First-principles data

AuCu2 in P-3m1, -3% uniaxial strain along [0001], other dimensions held by PW91+SOC → average DOS within approximately ±0.2 eV of the Fermi level 0.281 states/eV per atom, mean carrier speed at the Fermi energy 10.53 10⁵ m/s
Ni₄Si₃Ge in Pm, No. 6, -1.2% biaxial strain parallel to (010) by MACE-MPA-0 (machine-learned potential) → strain energy 1.323 meV per atom, average in-plane stress (tensile positive) -1.397 GPa
Ga₃Se₂S, sheet by PBE+D4 → calculated band gap 1.94 eV
rock-salt vanadium(III) nitride in Fm3̄m, No. 225 by DFT-LDA → average DOS within approximately ±0.2 eV of the Fermi level 0.800 states/eV per atom, mean carrier speed at the Fermi energy 4.611 10⁵ m/s, Voigt–Reuss–Hill shear modulus 181.6 GPa, Young's modulus (Voigt–Reuss–Hill average) 467.2 GPa, elastic stiffness constant C11 748.5 GPa, elastic stiffness constant C12 173.7 GPa; vs experiment: shear modulus = 159 GPa (isotropic average), Young's modulus = 357 GPa (NaCl type); VN (Fm-3m): C11 = 533 GPa (film, line-focus acoustic microscopy), C12 = 135 GPa (film, line-focus acoustic microscopy)
AuZnAl in F4̄3m, No. 216 by SevenNet-l3i5 (machine-learned potential) → enthalpy of formation -0.30 eV/atom
AgGaSeTe in P3m1, No. 156 by PBE+D3(BJ) → average DOS within approximately ±0.2 eV of the Fermi level 0.431 states/eV per atom
ZrSn2S6 in C2/m, -0.75% biaxial strain in the (001) plane by HSE06@PBE → calculated direct gap E_g,dir 2.112 eV
Na₂V₆O₁₅ in Cm, No. 8 by PBE+U → enthalpy of formation -2.35 eV/atom
InSnO₃Br in Pmmm, No. 47 by GGA-PBEsol → mean atomic volume 15.8 Å^3/atom
VCl₂I₂ in Cmmm, No. 65, in the TaCl₂I₂ lattice by r2SCAN+D3(BJ) → mean NN distance 2.428 Å, average V-site bond length (2 nearest neighbors) 2.214 Å
vanadium diphosphide (VP₂) in P6/mmm, No. 191 by vdW-DF-cx (remark: doubtful) → mean carrier speed at the Fermi energy 4.597 10⁵ m/s
KLuS2 in R-3m by revTPSS → harmonic mean of the directional hole effective masses 0.465 m_e
carbon (C), sheet, uniaxial ε = -3% along the shortest lattice translation by GGA-PBE → mean NN distance 1.398 Å, thickness excluding van der Waals radii 0.000 Å, distance from carbon to the closest atom in its first coordination shell 1.398 Å, maximum first-shell bond length around carbon 1.422 Å, in-plane strain perpendicular to the loading direction 0.562 %
WMoS₂Se₂, sheet by rev-vdW-DF2 → calculated direct gap E_g,dir 1.508 eV
NbWSi in P6̄2m, No. 189 by PET-OMat-S (machine-learned potential) → bulk modulus K 222 GPa
HfTiVN₃ in C2/m, No. 12 by LAK (remark: doubtful: it includes the strain energy of another functional's geometry) → enthalpy of formation -1.63 eV/atom
rock-salt scandium monoselenide in Fm3̄m, No. 225 by GGA-PBE → average DOS within approximately ±0.2 eV of the Fermi level 0.641 states/eV per atom, mean carrier speed at the Fermi energy 6.266 10⁵ m/s
In₈Te₂Se₃S₃ in Cm, No. 8 by rev-vdW-DF2 → calculated band gap 0.21 eV
InGaN₂ in Cm, No. 8 by HSE06@PBE → calculated band gap 1.50 eV; vs experiment: In0.5Ga0.5N (alloy, wurtzite, P63mc): band gap = 1.75 eV (film, 295 K, optical absorption)
CSi9 in I-4, +4.5% shear strain between [100] and [001] by PET-MAD-S 1.6 (machine-learned potential) → strain energy 9.709 meV per atom, shear component of the stress tensor 3.886 GPa
SiO2 in C2/c by non-SCC DFTB (tight binding) → mean atomic volume 13.9 Å^3/atom; vs experiment: volume = 17.22 Å³/atom (diffraction)
Ge₅Sn₇ in P3m1, No. 156 by PW91 → mean atomic volume 31.7 Å^3/atom
MnCoPt₃Pd₃ in P4̄m2, No. 115, under uniaxial strain of -3.6% in the [001] direction by GGA-PBE → average DOS within approximately ±0.2 eV of the Fermi level 1.169 states/eV per atom, spin polarisation of the electronic states near the Fermi level -28.09 %, maximum local spin moment 3.842 μB, strain energy 7.615 meV per atom, uniaxial normal stress (compression negative) -4.393 GPa
GeSi₅N₈ in R3̄m, No. 166 by HSE06@PBE → calculated band gap 3.75 eV
MgCdHf2O6 in R3 by GGA-PBE → enthalpy of formation -2.83 eV/atom
TiZrGe2 in P-6m2 by GGA-PBEsol → mean atomic volume 17.4 Å^3/atom
InGaAlSb₃ in Cm, No. 8, Cm-type order, 57% pairs of dissimilar atoms by GGA-PBEsol → mean atomic volume 30.8 Å^3/atom
Li₂ZnSnS₄ in I4̄, No. 82 by MACE-MPA-0 (machine-learned potential) → Voigt–Reuss–Hill shear modulus 19.90 GPa, Young's modulus (Voigt–Reuss–Hill average) 50.76 GPa, elastic stiffness constant C11 53.52 GPa, elastic stiffness constant C12 25.74 GPa, elastic stiffness constant C13 32.29 GPa, elastic stiffness constant C33 51.69 GPa
Sc₂GaN₃ in P3̄m1, No. 164 by GGA-PBEsol → mean atomic volume 10.6 Å^3/atom
NiIn2O4 in I4/mmm by r2SCAN meta-GGA (remark: doubtful: two programs disagree under PBEsol) → unit cell dimension c 11.35 Å, average In-site bond length (first coordination sphere) 2.040 Å
BaCd₂Sb₂ in P3̄m1, No. 164, in the BaCd₂As₂ lattice by RPBE → calculated band gap 0.39 eV
GeBi3InTe7 in P3m1 by vdW-DF2 (remark: doubtful: it includes the strain energy of another functional's geometry) → enthalpy of formation -0.16 eV/atom